When BaSr$_2$Si$_6$ (space group R-3) is calculated with PBEsol, the polycrystalline longitudinal sound velocity is 5.391 km/s, the transverse sound velocity v$_t$ of the polycrystalline aggregate is 3.199 km/s and the θ$_D$^el is 368.8 K.
We ran PBEsol on NaS (space group R3m) and found that its cell volume per atom is 22.4 Å3/atom. In experiments on NaS (R-3m), the volume is 26.23 Å³/atom (diffraction).
When AcZn$_2$PN$_4$ (space group I-42m) (+2.25% biaxial strain in the (100) plane) is calculated with HSE06, the computed E$_g$ (direct) is 2.933 eV.
When Hf$_2$WSb (space group P4/mmm) is calculated with MS1, the ΔH$_f$ is -0.22 eV atom⁻¹.
We ran r2SCAN on Rb6Au2IBr3 (space group C2) (on the lattice of Cs6Au2IBr3) and found that its nearest-neighbor distance averaged over all atoms is 3.625 Å and its average nearest-neighbor distance at the 6-coordinate Rb site is 3.695 Å.
When Cd$_2$SSe (space group I-42d) is calculated with N12, the ΔH$_f$ is -0.54 eV atom⁻¹.
We ran HSE06 on TiNbNi$_2$Zn$_2$ (space group P-3m1) (+1% uniaxial strain along [1-100]) and found that its cell volume per atom is 13.5 Å3/atom.
We ran HSE06 on Cu2Al2TeSeS2 (space group #1) and found that its cell volume per atom is 21.5 Å3/atom.
When RuPt$_2$ (space group C2/m) is calculated with AM05, the mean density of states in a window of roughly ±0.4 eV centred on E$_F$ is 1.324 states/eV per atom.
When BaSr$_2$Ca$_2$O$_5$ (space group C2/m) is calculated with HSE06, the computed bandgap energy is 4.47 eV.
When CdZn$_4$Se$_3$Te$_2$ (space group Imm2) is calculated with PET-OMat-S (machine-learned potential), the cell volume per atom is 27.1 Å3/atom.
When Cd$_4$Zn$_3$S$_5$Te$_2$ (space group R3m) (at 1.5 GPa) is calculated with r2SCAN, the ΔV/V$_0$ is -2.528 %.
We ran PBEsol0 on Ca4BiTe2Br (space group I4/mmm) (at 1.5 GPa) and found that its computed bandgap energy is 2.17 eV.
We ran r2SCAN on LiHF (space group C2/m) and found that its computed bandgap energy is 7.95 eV.
When Ga$_2$AlBSb$_4$ (space group R3m) is calculated with r2SCAN, the mean density of states in a window of roughly ±0.2 eV centred on E$_F$ is 0.030 states/eV per atom.
When fcc Au (-1.5% biaxial strain in the (111) plane) is calculated with LDA (remark: doubtful), the strain energy per atom is 4.381 meV/atom.
When 2H-CuAlO$_2$ (-1.2% biaxial strain in the (11-20) plane) is calculated with LDA (VWN), the computed bandgap energy is 2.13 eV.
We ran HSE06 on LiNbO3-type ZnTiO$_3$ (space group R3c) (+1.6% uniaxial strain along [1-100]) and found that its computed E$_g$ (direct) is 4.562 eV. Experiment gives unstrained ZnTiO3 (R-3) a band gap of 3.06 eV.
When Cd$_3$Y$_6$Al$_2$In (space group Immm) is calculated with r2SCAN, the mean density of states in a window of roughly ±0.4 eV centred on E$_F$ is 0.596 states/eV per atom.
When rhombohedral WS$_2$ (-0.8% uniaxial strain along [1-100]) is calculated with r2SCAN+D3(BJ), the lowest optical-branch frequency at the BZ center (negative for an imaginary mode) is 300.2 cm⁻¹.
We ran SevenNet-0 (machine-learned potential) on Ta$_3$NbMo$_2$ (space group P4/mmm) and found that its cell volume per atom is 17.4 Å3/atom.
When BaPdO$_3$ (space group P6$_3$22) is calculated with r2SCAN, the ΔH$_f$ is -1.65 eV atom⁻¹.
When Hf$_5$Ga$_2$C$_3$ (space group R-3m) (at 4 GPa) is calculated with PET-OMAD-S (machine-learned potential) (remark: without LO-TO splitting), the ω$_{max}$(Γ) is 643 cm⁻¹.
We ran HSE12s on NbMo$_5$ (space group P2/m) and found that its mean density of states in a window of roughly ±0.4 eV centred on E$_F$ is 0.425 states/eV per atom.